Calculations on Pb4Sn2P2O13 in Imm2 with HSE06 yield a computed direct band gap of 2.691 eV.
With PBEsol, we obtain for In3Ga2AlP6 in Cm a computed direct band gap of 0.961 eV.
With HSE06@PBE, we obtain for lithium indium tungstate in C2/c ([100], [010] shear strain component = +3%) a computed direct band gap of 5.019 eV.
When unstrained Li3PO4 (Pnma) is measured, the optical gap is 8.16 eV (single crystal, 293 K, optical absorption edge at K = 100 cm-1). With TPSS, we obtain for beta-trilithium phosphate (+1.5% biaxial strain parallel to (100)) a computed direct band gap of 6.063 eV.